InYTe2 (Cm) was studied in N12-SX, where its mean atomic volume equals 34.5 Å^3/atom. Within HSE06, rhombohedral Ge3Sn6C (R3m) (at 1.5 gigapascals) is found to have a mean atomic volume of 26.7 Å^3/atom. rhombohedral LiH (R3m) ((0001) biaxial strain, ε = -4.5%) was studied in HSE06, where its mean atomic volume equals 7.3 Å^3/atom. Experiment gives unstrained LiH (Fm-3m) a volume of 8.45 Å³/atom (diffraction). rhombohedral TaMo2N3 (R32) was studied in optB88-vdW, where its mean atomic volume equals 10.5 Å^3/atom. Within PET-MAD-S 1.6 (machine-learned potential), rhombohedral InGaN2 (R-3m) (at 6 gigapascals) is found to have a mean atomic volume of 10.7 Å^3/atom. Within PET-OMAD-S (machine-learned potential), Ba3SnS4 (Pmm2) (at 8 GPa) is found to have a mean atomic volume of 25.2 Å^3/atom. PtAg3 (Pm-3m) (-1% biaxial strain in the (111) plane) was studied in r²SCAN, where its mean atomic volume equals 16.4 Å^3/atom. Within PBEsol, monoclinic Mg4SSeTe2 (Cm) is found to have a mean atomic volume of 28.5 Å^3/atom. Within SevenNet-l3i5 (machine-learned potential), tetragonal Sn3Si7 (I-4m2) is found to have a mean atomic volume of 24.5 Å^3/atom. Within r²SCAN, CaF2-type NiSi2 is found to have a mean atomic volume of 13.0 Å^3/atom. When it is measured, the volume is 13.17 Å³/atom (diffraction). Within LDA, RbAuSeTe2 (C2/c) is found to have a mean atomic volume of 31.1 Å^3/atom. tetragonal PdB (I41/amd) was studied in r2SCAN+SOC, where its mean atomic volume equals 10.6 Å^3/atom. tetragonal MgZnTe2 (P-4m2) ((100) biaxial strain, ε = +1%) was studied in PET-OMat-S (machine-learned potential), where its mean atomic volume equals 32.5 Å^3/atom. Within N12, hexagonal AgV4GaC2 (P-6m2) is found to have a mean atomic volume of 11.9 Å^3/atom. Within HSE06, monoclinic Sn2Sb2Te4Se (Cm) is found to have a mean atomic volume of 32.7 Å^3/atom. Cd3HgTe4 (P-43m) was studied in PBEsol+D3(BJ), where its mean atomic volume equals 32.9 Å^3/atom. hexagonal YRh2Zn3 (P6/mmm) was studied in PBEsol, where its mean atomic volume equals 16.2 Å^3/atom. Within MACE-MPA-0 (machine-learned potential), tetragonal BaCu2O2 (I41/amd) is found to have a mean atomic volume of 16.9 Å^3/atom. Measurements on it find a volume of 16.48 Å³/atom (diffraction). trigonal BaSrPt2Ga2 (P-3m1) was studied in r²SCAN, where its mean atomic volume equals 25.5 Å^3/atom. Within SevenNet-0 (machine-learned potential), Ag7Sn (Fm-3m) (+0.5% biaxial strain in the (111) plane) is found to have a mean atomic volume of 18.9 Å^3/atom. Mg2Cd3Te5 (R3m) (-1% biaxial strain in the (10-10) plane) was studied in PBEsol, where its mean atomic volume equals 33.5 Å^3/atom. tetragonal Mg2CuAlSe4 (I-42m) ((100) biaxial strain, ε = +1.5%) was studied in HSE06, where its mean atomic volume equals 24.4 Å^3/atom. Within r2SCAN+SOC, Nb4Au (I4/m) is found to have a mean atomic volume of 17.9 Å^3/atom. tetragonal Al4N2PAs (I-42m) was studied in r²SCAN, where its mean atomic volume equals 15.2 Å^3/atom. Within MACE-MPA-0 (machine-learned potential), cubic Y6InSnC2 (Fm-3m) is found to have a mean atomic volume of 23.5 Å^3/atom. SrMgCdInSn (C2) was studied in PBEsol, where its mean atomic volume equals 26.9 Å^3/atom. orthorhombic Mg2HgO3 (Pmmm) was studied in r²SCAN, where its mean atomic volume equals 11.4 Å^3/atom. Within HSE06, tetragonal Ag2CuTaTe4 (P-42m) (at 6 gigapascals) is found to have a mean atomic volume of 26.3 Å^3/atom. Within PBEsol, Pd2SiGe2 (Cm) is found to have a mean atomic volume of 17.4 Å^3/atom. trigonal Ge3S2Se2Te2 (P3m1) was studied in rVV10, where its mean atomic volume equals 24.5 Å^3/atom. Within PET-OMat-S (machine-learned potential), rhombohedral KNaPb2Br6 (R3) is found to have a mean atomic volume of 37.4 Å^3/atom. Within r2SCAN+D3(BJ)-ATM, tetragonal Cs2KMoBrF5 (I4mm) ((001) biaxial strain, ε = -1.5%) is found to have a mean atomic volume of 22.9 Å^3/atom.